- Bi4Se3 [R-3m]: r2SCAN volume 31.7 Å³ per atom [measured: volume = 30.08 Å³/atom (diffraction)]
- NiAs-type CrSb [P63/mmc], at 10 GPa: SevenNet-l3i5 (machine-learned potential) volume 18.7 Å³ per atom [measured: CrSb (P63/mmc) at ambient pressure: volume = 19.88 Å³/atom (diffraction)]
- CaTiO3 [P4mm]: AM05 volume 11.6 Å³ per atom [measured: CaTiO3 (Pnma): volume = 11.17 Å³/atom (diffraction)]
- TiSiO4 [Cmmm]: PBEsol volume 9.2 Å³ per atom
- Ga3In2As5 [I-4m2, No. 119]: PBEsol volume 24.8 Å³ per atom
- fluorite-type silica [Fm-3m, No. 225]: PET-OMat-S (machine-learned potential) volume 8.0 Å³ per atom [measured: SiO2 (P3221): volume = 12.57 Å³/atom (diffraction)]
- NaO3Br [P213, No. 198]: SevenNet-l3i5 (machine-learned potential) volume 15.9 Å³ per atom [measured: volume = 15.09 Å³/atom (diffraction)]
- 8H-zinc sulfide: PET-OMat-S (machine-learned potential) volume 20.2 Å³ per atom [measured: volume = 19.71 Å³/atom (8-layer polytype, diffraction)]
- rock-salt strontium sulfide [Fm-3m, No. 225]: r2SCAN volume 27.6 Å³ per atom [measured: volume = 27.26 Å³/atom (diffraction)]
- GaTlSeTe [P63mc, No. 186]: PBE+D3(BJ) volume 29.9 Å³ per atom
- ZnHg3 [Fm-3m, No. 225]: PBE+D4 volume 22.8 Å³ per atom
- NiIr2Si6 [I4/mmm, No. 139]: PBEsol volume 14.5 Å³ per atom
- Sc3InN4 [C2/m], C2/m order with 42% unlike pairs: r2SCAN volume 11.8 Å³ per atom
- h-BN [P63/mmc], +0.75% biaxial strain in the (0001) plane: r2SCAN+rVV10 volume 9.0 Å³ per atom [measured: unstrained BN (P63/mmc): volume = 9.04 Å³/atom (diffraction)]
- Bi2Sb [C2/m, No. 12]: MACE-MPA-0 (machine-learned potential) volume 35.5 Å³ per atom
- CuAgCo [P3m1, No. 156], (0001) plane strained biaxially by -3%: MACE-MPA-0 (machine-learned potential) volume 13.3 Å³ per atom